Formula  Symmetry  Case  experiment  Method  Remark  Result
Hg2ZnTe3  Imm2, no. 44  -0.75% axial strain in the [100] direction  -  MACE-MPA-0 (machine-learned potential)  -  mean atomic volume 34.4 A^3/atom
Mg5Cd3S8  P-4  +0.5% uniaxial strain along [100]  -  PBEsol  -  E_strain 0.042 meV/atom; uniaxial stress σ (positive in tension) 0.142 GPa
Ge3Si  R3m  -3% biaxial strain in the (10-10) plane, other dimensions held  -  HSE06  -  calculated minimum direct energy gap 0.912 eV
CrMnTe2  Imm2, no. 44  -  -  MACE-MPA-0 (machine-learned potential)  -  mean atomic volume 23.4 A^3/atom
KInF4  I4/mcm  -  -  SevenNet-0 (machine-learned potential)  doubtful; without LO-TO splitting  highest phonon wavenumber at q = 0 (without LO–TO splitting) 436 1/cm
As3N5  Imm2, no. 44  +1.2% (100) biaxial strain  -  r²SCAN  -  mean atomic volume 11.6 A^3/atom
Rb2AgSb  Cmcm, no. 63  +1.6% (100) biaxial strain  -  LDA  -  hole conductivity effective mass (directional harmonic mean) 1.737 m0
L12-ordered FeAu3  -  -  FeAu3 (alloy, Fm-3m): saturation moment per atom 0.725 μB  PBEsol  not the ground state  net magnetic moment μ 0.76 Bohr magnetons per atom
Pd4GeSi  P-6m2, no. 187  -  -  r²SCAN  -  near-Fermi-level density of states (DOS, window half-width ≈ 0.2 eV) 0.435 states/eV per atom
AlGa2N3  Imm2, no. 44  -  -  r²SCAN  -  ε_∞ (isotropic average) 5.009; zero-frequency electronic refractive index (directional average) 2.238
YTiO2S  P4/mmm, no. 123  -  -  PBE  -  calculated bandgap energy 0.00 eV
TiWN  P31m, no. 157  -2.4% (0001) biaxial strain  -  LDA  -  calculated bandgap energy 0.00 eV
Mo2RhPt  P3m1  -  -  MACE-MPA-0 (machine-learned potential)  -  lowest optical phonon frequency at Γ (imaginary shown as negative) -47.82 1/cm
Zr2Ti2Hf3Si5  C2  at 6 GPa  -  r²SCAN  -  a 9.416 Å; b 8.394 Å; unit-cell parameter c 5.121 Å; density 7.829 g/cc; average nearest-neighbour interatomic distance 2.688 Å; shortest Si–X distance (X in the first shell) 2.620 Å
CaF2-type nickel disilicide  -  -  volume 13.17 Å³/atom (diffraction)  PBE  -  mean atomic volume 13.4 A^3/atom
Sr4Te3Se  Pm-3m, no. 221  -  -  PBEsol  -  isotropic Poisson ratio (VRH) 0.244; polycrystalline P-wave velocity 3.749 km/s; polycrystalline shear wave velocity 2.183 km/s; Debye temperature (elastic) 221.0 K
Nb7Pt6  R-3m, no. 166  cell parameters taken from Nb7Ni6  -  RPBE  -  near-Fermi-level density of states (DOS, window half-width ≈ 0.4 eV) 0.701 states/eV per atom
2H-silicon carbide  -  ε = -1.5% along [0001], all other strain components zero  unstrained SiC (phase not stated): hole mass 1 m_e (mean value)  WC  -  hole conductivity effective mass (directional harmonic mean) 0.622 m0; E_strain 4.148 meV/atom; uniaxial stress σ (positive in tension) -8.414 GPa
cuprite (copper(I) oxide)  -  +2% (111) biaxial strain  unstrained Cu2O (Pn-3m): band gap 2.0 eV (bulk)  r²SCAN  -  calculated bandgap energy 0.66 eV
InBAl2P4  P3m1, no. 156  -  -  r2SCAN+D3(BJ)  -  mean atomic volume 19.3 A^3/atom
Cu2NiAg  F-43m, no. 216  -  -  WC  -  mean atomic volume 12.6 A^3/atom
RuO2  I41/amd  -  RuO2 (P42/mnm): volume 10.45 Å³/atom (diffraction)  PBEsol  -  mean atomic volume 11.8 A^3/atom
In3GaP2As2  Pmm2  -  -  LDA  -  lowest optical phonon frequency at Γ (imaginary shown as negative) 52.61 1/cm
SnSi4  Cm, no. 8  -1.2% (001) biaxial strain  -  PBEsol  -  mean atomic volume 22.2 A^3/atom